Computed values

As measured, Cs2SnI6 (Fm-3m) has a volume of 43.67 Å³/atom (293 K, diffraction). PET-OMAD-S (machine-learned potential) predicts that Cs2SnI6 double perovskite has a mean atomic volume of 42.6 Å3/atom.

SevenNet-l3i5 (machine-learned potential) gives YB3C3 (space group R3m, rhombohedral) a mean atomic volume of 9.7 Å3/atom.

PW91 predicts that BaCaRu2O6 (space group Fm-3m, cubic) has a mean atomic volume of 12.6 Å3/atom.

DFT-PBE predicts that NbW6 (space group C2/m, monoclinic) has a mean atomic volume of 16.3 Å3/atom.

DFT (LDA) gives LiY3S3TeSe (space group P-6, hexagonal) a mean atomic volume of 34.5 Å3/atom.

PBE+D3(BJ) predicts that HfS2 (space group P63mc) has a mean atomic volume of 21.9 Å3/atom.

DFT-PBEsol predicts that Sc4AlN5 (space group I4/mmm) has a mean atomic volume of 10.7 Å3/atom.

PBE+D3(BJ) gives WMoS2Se2 (space group Cm, monoclinic) a mean atomic volume of 18.6 Å3/atom.